Calculated properties

According to HSE06@PBE, a N atom occupying an O lattice site (N_O) (next to 2 Al and 2 Y) in yttrium monoaluminate (R32) (x_N = 16.7%) has a calculated widest band gap in the vicinity of the Fermi level of 2.601 eV, a calculated E_gap (HOMO-LUMO) of 1.880 eV, a total spin magnetic moment of the cell of 1 μ_B and a maximum site-projected spin moment of 0.249 μ_B. At the DFT (r2SCAN) level, GeO₈Si₂Sn (Cmm2) shows a unit-cell edge length a of 6.123 angstrom, a length of lattice vector b of 6.266 angstrom and a unit-cell parameter c of 5.755 angstrom. According to DFT (PBEsol), a (101̄0) slab of wurtzite boron monophosphide (8.3 Å thick film) has a γ_surf of 1.7 J m-2. According to DFT (LDA), a (110) slab of hafnium orthosilicate (I4₁/amd) (4.6 Å thick film) has an ionisation energy of 8.1 eV. At the GLLB-SC level, AgBiS2 (R-3m) shows a calculated E_gap of 1.4 eV. Experimentally, AgBiS2 (alloy, Fm-3m) has a band gap of 0.79 eV (photothermal deflection spectroscopy). At the DFT (r2SCAN) level, a neutral H interstitial in AlBN2 (Pmc21) (64-atom cell) shows a maximum atomic displacement in the host lattice of 0.704 angstrom. According to MACE-MPA-0 (machine-learned potential), Na₂NbO₆Ta (C2) has a max. Γ phonon freq. (computed cell) of 723.7 1/cm. According to rSCAN, a Mg atom occupying a Sr lattice site (Mg_Sr) in Ba₃S₄Sr (Pm3̄m) (1 in every 4 substituted) (remark: doubtful: it includes the strain energy of another functional's geometry) has a ΔE_sub of 2.6 eV.